Computed values

## demicheleite-(Cl) (BiSCl) (Pnma)
AM05 results
remark: it relaxed far from the starting structure
unit-cell edge length a: 7.598 angstrom
cell length b: 3.932 angstrom
length of lattice vector c: 11.658 angstrom
measured: a = 7.7, b = 4, c = 9.87 Å (diffraction, on the paper's own axes)

## normal spinel zinc iron oxide
HSE06+D3 results
remark: the highest of several
longitudinal optical phonon frequency at the Γ point: 657 cm-1

## CeSi (Pnma)
vdW-DF-cx results
ΔH$_f$: -0.6 eV atom⁻¹

## xenotime thulium(III) phosphate
DFT-PBE results
elastic constant C$_{33}$: 365 GPa
elastic constant C$_{44}$: 77.2 GPa
elastic constant C$_{66}$: 22.4 GPa
measured: C44 67 GPa (zircon, earlier measurement), C66 16 GPa (zircon, earlier measurement)

## orthorhombic Ba2 In1 Se5 Y1 (Cmc2$_1$)
SCAN results
unit-cell edge length a: 4.280 angstrom
cell length b: 18.962 angstrom
length of lattice vector c: 13.414 angstrom
measured: a = 4.252, b = 18.74, c = 13.271 Å (153 K, diffraction, on the paper's own axes)

## monoclinic Ba3 O15 Sr2 Ti5 (C2/m)
BLYP results
remark: of the electrons alone, at long wavelengths
refractive index n: 2.55
birefringence: 0.00352
measured: Ba0.6Sr0.4TiO3 (alloy, Pm-3m): refractive index 2.25 (film, at 800 nm, Mn-doped)

## half-Heusler zirconium nickel stannide (F$\bar{4}$3m)
DFT-PBEsol results
average volume per atom: 19 Å³/atom
measured: volume 18.91 Å³/atom (diffraction)

## pyrite-type MnTe2 (Pa-3)
vdW-DF-cx results
average volume per atom: 22 Å³/atom
measured: volume 27.89 Å³/atom (diffraction)

## orthorhombic neodymium ferrite
revPBE+D3 results
unit-cell edge length a: 5.661 angstrom
cell length b: 7.768 angstrom
length of lattice vector c: 5.440 angstrom
measured: a = 5.578, b = 7.764, c = 5.455 Å (295 K, powder XRD, on the paper's own axes)

## monoclinic lithium trivanadate (P2$_1$/m)
r2SCAN+D3 results
unit-cell edge length a: 6.589 angstrom
cell length b: 3.539 angstrom
length of lattice vector c: 11.672 angstrom
lattice parameter β: 104.40 degrees

## monoclinic tungsten(IV) chloride (C2/m)
revPBE+D3 results
ΔH$_f$: -0.9 eV atom⁻¹
measured: formation enthalpy -106 kcal/mol (298 K)

## gadolinium gallium garnet (GGG)
rVV10 results
elastic constant C$_{33}$: 251 GPa
elastic constant C$_{44}$: 78.4 GPa
elastic constant C$_{66}$: 78.4 GPa
measured: C44 89.7 GPa (garnet, single crystal, 298 K)

## cubic Laves phase PrPt$_2$
RPBE results
ΔH$_f$: -1.0 eV atom⁻¹

## orthorhombic Ag1 K2 S4 V1 (Fddd)
DFT-PBE results
ΔH$_f$: -1.0 eV atom⁻¹

## orthorhombic strontium tetraborate (Pmn2$_1$)
DFT-r2SCAN results
average volume per atom: 8 Å³/atom
measured: volume 8.37 Å³/atom (diffraction)

## tetragonal yttrium nickel borocarbide (I4/mmm)
r2SCAN0 results
elastic constant C$_{33}$: 260 GPa
elastic constant C$_{44}$: 73.5 GPa
elastic constant C$_{66}$: 143 GPa
measured: C33 261 GPa (300 K, ultrasound), C44 67 GPa (single crystal, 300 K, ultrasonic time of flight), C66 140 GPa (77 K, ultrasonic phase method)

## CsHoZnTe3 (Cmcm)
rev-vdW-DF2 results
ΔH$_f$: -1.1 eV atom⁻¹

## orthorhombic calcium zirconium trioxide
vdW-DF-cx results
ΔH$_f$: -3.5 eV atom⁻¹
measured: formation enthalpy -1766.9 kJ/mol (298 K)

## monoclinic In2 Li2 Se6 Si1 (Cc)
revPBE+D3 results
unit-cell edge length a: 12.503 angstrom
cell length b: 7.144 angstrom
length of lattice vector c: 12.493 angstrom
lattice parameter β: 110.58 degrees
measured: a = 12.621, b = 7.379, c = 12.58 Å (single crystal, 296 K, single-crystal diffraction, on the paper's own axes)

## monoclinic As1 Rb3 S11 Ta2 (Cc)
r2SCAN0 results
unit-cell edge length a: 14.561 angstrom
cell length b: 13.120 angstrom
length of lattice vector c: 9.731 angstrom
lattice parameter β: 98.68 degrees

## LiCu3TiS4 (P-43m), on the r2SCAN structure
LC-ωPBE results
calculated energy band gap: 7.3 eV
measured: band gap 2.23 eV (powder, diffuse reflectance)

## Sr2SnSe5 (P21212)
HSE06+D3 results
ΔH$_f$: -1.4 eV atom⁻¹

## MnP-type cobalt monophosphide
revPBE results
elastic constant C$_{33}$: 310 GPa
elastic constant C$_{44}$: 110 GPa
elastic constant C$_{66}$: 110 GPa

## trigonal iron dibromide (P$\bar{3}$m1)
DFT (LDA) results
remark: in its own antiferromagnetic order
net magnetic moment μ: 0.0 μ_B/atom
measured: saturation moment per atom 1.416 μB (in a saturating field, 4.2 K, magnetization above the metamagnetic transition at 3.15 T)

## monoclinic strontium chromate(VI)
vdW-DF3-opt2 results
ΔH$_f$: -2.6 eV atom⁻¹
measured: formation enthalpy -1435 kJ/mol (monoclinic)

## orpiment (diarsenic trisulfide)
MS2 results
calculated energy band gap: 2.5 eV
measured: band gap 2.5 eV (monoclinic)

## D03 Fe$_3$Ga
BEEF-vdW results
remark: from a calculation that gave no moduli
elastic constant C$_{11}$: 102 GPa
elastic constant C$_{12}$: 150 GPa
elastic constant C$_{13}$: 150 GPa
elastic constant C$_{33}$: 102 GPa
elastic constant C$_{44}$: 111 GPa
elastic constant C$_{66}$: 111 GPa

## LaIr3 (R-3m)
r2SCANh results
unit-cell edge length a: 5.372 angstrom
length of lattice vector c: 26.510 angstrom
measured: a = 5.32, c = 26.34 Å (rhombohedral PuNi3 type, hexagonal setting, diffraction)

## B1 silver monochloride
optB88-vdW results
average volume per atom: 22 Å³/atom
measured: volume 21.33 Å³/atom (diffraction)

## δ-yttrium(II) hydride (Fm$\bar{3}$m)
rev-vdW-DF2 results
ΔH$_f$: -0.8 eV atom⁻¹
measured: formation enthalpy -226 kJ/mol (from hydrogen-saturated metal and H2 gas, van't Hoff plot)

## alpha-tungsten monoboride (I4$_1$/amd)
vdW-DF-cx results
ΔH$_f$: -0.4 eV atom⁻¹
measured: formation enthalpy -71.1 kJ/mol (tetragonal, 298 K)

## triclinic niobium(V) iodide (P$\bar{1}$)
HSE06+D3 results
unit-cell edge length a: 6.859 angstrom
cell length b: 7.452 angstrom
length of lattice vector c: 10.124 angstrom
interaxial angle alpha: 108.80 degrees
lattice parameter β: 90.95 degrees
γ: 116.22 degrees
measured: a = 7.591, b = 10.322, c = 6.977 Å (X-ray diffraction, on the paper's own axes)